DFT results

Task: estimate the DFT-LDA result for a sheet of Ge2SSe in P21/m (4 layers).
Answer: calculated minimum direct energy gap 1.091 eV
Experiment gives bulk Ge2SSe (alloy, Pnma) a smallest direct gap of 1.38 eV (polarised absorption and photoreflectance).

Task: estimate the HSE06@PBE result for a two-dimensional structure of PbSeO3 (lead selenite) in P21/m, monoclinic (number of layers: 3).
Answer: calculated minimum direct energy gap 4.062 eV
In experiments on bulk PbSeO3 (P21/m), the band gap is 3.17 eV.

Q: What does r2SCAN+rVV10 give for a two-dimensional structure of Ti2Sn2MoSe10 in C2, monoclinic (number of layers: 2) (remark: doubtful: the cells may differ in a second way, such as a distortion that only some of them made, so their differences needn't come from the stated change)?
A: The calculated minimum direct energy gap is 0.321 eV.

Task: estimate the GGA-PBE result for ordered Mg0.8Zn0.2O in C2/m, monoclinic.
Answer: calculated minimum direct energy gap 3.822 eV

Task: estimate the DFT-LDA result for the (11-20) surface of CdZnTe2 in R3m (8.9 Å film).
Answer: calculated minimum direct energy gap 1.562 eV

Q: What does PBEsol+D3(BJ) give for a sheet of GaSe in P-6m2 (4 layers)?
A: The calculated minimum direct energy gap is 1.060 eV.
Experimentally, bulk GaSe (P-6m2) has a smallest direct gap of 2.13 eV (10 K, quoted from Cingolani 1988).

Q: What does HSE06 hybrid DFT give for a (010) slab of AgCuS (silver copper sulfide) in Cmcm, orthorhombic (6.7 Å thick)?
A: The calculated minimum direct energy gap is 2.328 eV.
As measured, bulk AgCuS (room-temperature orthorhombic (beta), Cmc21) has a band gap of 0.9 eV (optical diffuse reflectance).

Q: What does HSE03 give for a (111) slab of Cu2O (cuprous oxide) in Pn-3m, cubic (7.3 Å thick)?
A: The calculated minimum direct energy gap is 1.730 eV.
As measured, bulk Cu2O (cuprite, Pn-3m) has a band gap of 2.17 eV (single crystal, 1.2 K, optical absorption).